- tetragonal MnCoSn4 [P4/mcc, No. 124]: DFT (r2SCAN) compression modulus 69 GPa
- monoclinic MgV3O9 [C2/c, No. 15]: DFT (r2SCAN) volume 15.9 Å³ per atom
- monoclinic Bi2IrO5 [P2/c, No. 13]: r²SCAN+rVV10 density 9.65 g cm⁻³, formation energy with respect to competing phases 168 meV per atom, cohesive energy (E_coh) 4.42 eV per atom
- trigonal Na4Mn2Sc3RhO10 [P-3m1, No. 164]: DFT (r2SCAN) (remark: the magnetic order is undecided) maximum local moment m_max 3.51 Bohr magnetons, net magnetization 0.36 T, abs(P(EF)) 85 %, lowest energy among non-FM spin configurations, referenced to FM 0.0 meV per magnetic atom
- hexagonal MnRu [P-6m2, No. 187]: DFT (r2SCAN) density 9.56 g cm⁻³, formation energy with respect to competing phases 92 meV per atom, cohesive energy (E_coh) 4.79 eV per atom, density of states at the Fermi energy 0.77 per eV per atom
- tetragonal Ir2MoGa [I4/mmm, No. 139]: DFT (PBEsol) (remark: the magnetic order is undecided) maximum local moment m_max 0.42 Bohr magnetons, net magnetization 0.13 T, abs(P(EF)) 15 %, lowest energy among non-FM spin configurations, referenced to FM 1 meV per magnetic atom
- orthorhombic Pd6Se [Pnma, No. 62]: r²SCAN+DMFT at 600 K with a fixed double counting spectral weight on magnetic ions normalised to the total at the poorer edge of the DMFT energy gap, assigned 0 if there is no gap or a broad band sets it 0.00 %
- tetragonal Zn2TeS [P-4m2, No. 115]: r²SCAN+rVV10 density 5.13 g cm⁻³, formation energy with respect to competing phases 66 meV per atom, cohesive energy (E_coh) 2.92 eV per atom
- PtOF2 [P21/c]: r²SCAN+rVV10 density 9.01 g cm⁻³, formation energy with respect to competing phases 22 meV per atom, cohesive energy (E_coh) 3.83 eV per atom
- FeNb2O3 [P4/mmm]: DFT (r2SCAN) total magnetic moment per atom 0.00 μB/atom
- (10-17)-oriented rhombohedral BeNi3O4 surface [R3m, No. 160]: DFT (r2SCAN) (remark: may be polar) surface energy per unit area 0.95 J/m2
- trigonal NiCoMnMo4B7N7SeS7Cl6 [P-3, No. 147]: r²SCAN+rVV10 G 32 GPa, elastic modulus 81 GPa
- orthorhombic ScSiO2N [Pna21, No. 33]: hybrid DFT (HSE06) calculated bandgap energy 5.25 eV
- tetragonal Na4AlNH4 [P4/mmm, No. 123]: r²SCAN+rVV10 total magnetic moment per atom 0.00 μB/atom
- orthorhombic LuSc2Co4Pd2In3 [Immm, No. 71]: DFT (r2SCAN) E_f -0.44 eV per atom
- Li3Mg2OsO6 [Fddd]: hybrid DFT (HSE06) volume 9.0 Å³ per atom
- Th3Mo2N7 [Pm]: DFT (r2SCAN) calculated bandgap energy 0.00 eV
- (110)-oriented cubic Co2CrGe surface [Fm-3m, No. 225]: r²SCAN+rVV10 surface energy per unit area 2.55 J/m2
- tetragonal Be4P2S [I-4m2, No. 119]: r²SCAN+rVV10 density 2.30 g cm⁻³, formation energy with respect to competing phases 12 meV per atom, cohesive energy (E_coh) 4.25 eV per atom
- (331)-oriented cubic Cs2AuI surface [Fm-3m, No. 225]: DFT (r2SCAN) surface energy per unit area 0.17 J/m2
- trigonal PrY3H6 [P-3m1, No. 164]: r²SCANh density 4.81 g cm⁻³, formation energy with respect to competing phases 10 meV per atom
- Zr6Si [P21/m]: DFT (r2SCAN) volume 21.9 Å³ per atom
- hexagonal Ti2(CN2)3 [P6322, No. 182]: DFT (r2SCAN) volume 11.8 Å³ per atom
- CPN3 [P63/mmc]: r²SCAN+rVV10 volume 12.8 Å³ per atom
- orthorhombic Fe2Ga2Ge3 [Pnma, No. 62]: DFT (r2SCAN) E_f 0.03 eV per atom
- Ag2CuSO3F4 [P1], (100) surface: DFT (r2SCAN) (remark: may be polar) surface energy per unit area 0.30 J/m2
- tetragonal Sc4B [I4/mmm, No. 139]: DFT (r2SCAN) density 2.85 g cm⁻³, formation energy with respect to competing phases 212 meV per atom, cohesive energy (E_coh) 4.52 eV per atom, density of states at the Fermi energy 0.72 per eV per atom
- hexagonal ZrB3 [P6/mmm, No. 191]: DFT (r2SCAN) volume 10.0 Å³ per atom
- Ba3Sn3Bi4 [P21/m]: DFT (r2SCAN) total magnetic moment per atom 0.00 μB/atom
- FeSb3O6 [P21/c]: r²SCAN+U+rVV10 calculated minimum direct energy gap 1.86 eV
- tetragonal titanium disilicide [I41/amd, No. 141], no spin: DFT (r2SCAN) volume 14.2 Å³ per atom [observed: TiSi2 (Fddd): volume = 14.14 Å³/atom (diffraction)]
- cubic Mg3ZnO4 [Pm-3m, No. 221]: DFT (r2SCAN) G 119 GPa, elastic modulus 290 GPa